| formula | symmetry | functional | result | experiment |
|---|---|---|---|---|
| BaHfSe3 | P-1, triclinic | DFT-HSE06 | formation enthalpy -1.84 eV per atom | - |
| GeS2 | I-42d | SevenNet-0 (machine-learned potential) | volume 25.1 Å^3/atom | volume = 22.88 Å³/atom (diffraction) |